r2SCAN predicts that MgCu2SiS2TeSe (space group Cm) (Cm order with 50% unlike pairs) has a volume of 21.9 Å³/atom. r2SCAN+rVV10 predicts that lead germanide (PbGe<sub>4</sub>) (space group R-3m, rhombohedral) (in the unit cell of SnGe<sub>4</sub>) has a density of states within about 0.2 eV of the Fermi level of 0.217 states/eV per atom. BLYP gives Ni2B (space group I4/mcm) a density of states within about 0.2 eV of the Fermi level of 0.605 states/eV per atom. r2SCAN gives wurtzite ZnS a mean electron effective mass of 0.20 m_e. When it is measured, the electron mass is 0.28 m_e (experimental value quoted from Madelung's 1992 compilation). LDA gives YMgAsO (space group P4/nmm) a calculated band gap of 1.05 eV. r2SCAN gives the Pt-Ni compound Pt<sub>2</sub>Ni (space group P-3m1, trigonal) a density of states within about 0.2 eV of the Fermi level of 0.753 states/eV per atom, a mean Fermi velocity of 5.127 10⁵ m/s, a spin polarisation near the Fermi level of -45.68 % and a largest spin moment on one atom of 1.133 μB. r2SCAN gives cobalt nickel silicide (CoNiSi<sub>2</sub>) (space group Pmn2<sub>1</sub>, orthorhombic) (strained +5.4% in shear between [010] and [001]) a density of states within about 0.4 eV of the Fermi level of 0.384 states/eV per atom, an energy relative to the unstrained cell of 16.43 meV/atom and a shear stress of 8.321 GPa. SCAN predicts that titanium tin niobium sulfide (TiSnNbS<sub>6</sub>) (space group P-31c, trigonal) has a density of states within about 0.4 eV of the Fermi level of 0.246 states/eV per atom. AM05 gives LaLu3As4 (space group Cmmm) (remark: doubtful: it includes the strain energy of another functional's geometry) a formation energy of -1.45 eV/atom. HSE06 predicts that BeMg<sub>3</sub>S<sub>2</sub>Se<sub>2</sub> (space group R3m, rhombohedral) has a mean electron effective mass of 0.26 m_e. HSE06 gives Ga4AlBP4Sb2 (space group Cm) (on the lattice of Ga4AlBAs4Sb2) a mean electron effective mass of 0.11 m_e. PET-OMat-S (machine-learned potential) predicts that the Mn-Co-Al compound MnCoAl (space group I4mm, tetragonal) (remark: doubtful: it relaxed to a cell whose proportions differ from the given one's by over 8%) has a lowest optical phonon at the zone centre (negative if imaginary) of 228.2 cm⁻¹. r2SCAN predicts that theta-Al<sub>2</sub>Cu (biaxially strained by -2.4% in the (100) plane) (remark: doubtful) has an energy relative to the unstrained cell of 12.22 meV/atom. PBEsol predicts that Tl<sub>2</sub>Ga<sub>2</sub>Se<sub>3</sub>S (space group Fmm2, orthorhombic) has a formation energy of -0.55 eV/atom. r2SCAN predicts that hafnium ruthenium palladium phosphide (Hf<sub>2</sub>RuPdP<sub>2</sub>) (space group P-4m2, tetragonal) has a lattice constant a of 4.186 Å, a lattice constant c of 6.021 Å, a density of 9.862 g/cm³ and a mean distance to the nearest neighbour of 2.552 Å. PBEsol predicts that mercury indium gallium selenide (HgInGa<sub>4</sub>Se<sub>8</sub>) (space group P-42m, tetragonal) (+1% biaxial strain in (001), no Poisson relaxation) has a density of states within about 0.4 eV of the Fermi level of 0.279 states/eV per atom. SevenNet-0 (machine-learned potential) predicts that Hg4ZnSe2Te3 (space group R3m) has a bulk modulus of 36 GPa. MACE-MPA-0 (machine-learned potential) gives lutetium aluminum telluride (Lu<sub>3</sub>AlTe<sub>6</sub>) (space group R-3, rhombohedral) a bulk modulus of 34 GPa. LDA gives TiPt<sub>2</sub>S<sub>2</sub>Se<sub>4</sub> (space group P3m1, trigonal) (P = 1.5 GPa) a calculated band gap of 0.00 eV. r2SCAN predicts that Ga<sub>4</sub>TeSe<sub>5</sub> (space group C2, monoclinic) has a formation energy of -0.42 eV/atom. HSE06 gives In3GaAl6As6Sb4 (space group C2) a shortest distance from Al to its first shell of neighbours of 2.497 Å and a longest distance from Al to its first shell of neighbours of 2.649 Å. BEEF-vdW gives C<sub>14</sub>H<sub>10</sub>Br<sub>4</sub>FeS<sub>9</sub> (space group P-1, triclinic) (P = 4 GPa) (remark: doubtful: the cell isn't fully relaxed) a volume of 14.0 Å³/atom. Experimentally, C14H10Br4FeS9 (P-1) at ambient pressure has a volume of 16.32 Å³/atom (296 K, diffraction). PBEsol gives barium thallium phosphide (Ba<sub>2</sub>TlP<sub>2</sub>) (space group Cmc2<sub>1</sub>, orthorhombic) a volume of 31.4 Å³/atom. MVS predicts that the Co-Cu compound Co<sub>5</sub>Cu<sub>3</sub> (space group R-3m, rhombohedral) has a density of states within about 0.2 eV of the Fermi level of 0.919 states/eV per atom, a spin polarisation near the Fermi level of -69.68 % and a largest spin moment on one atom of 1.895 μB.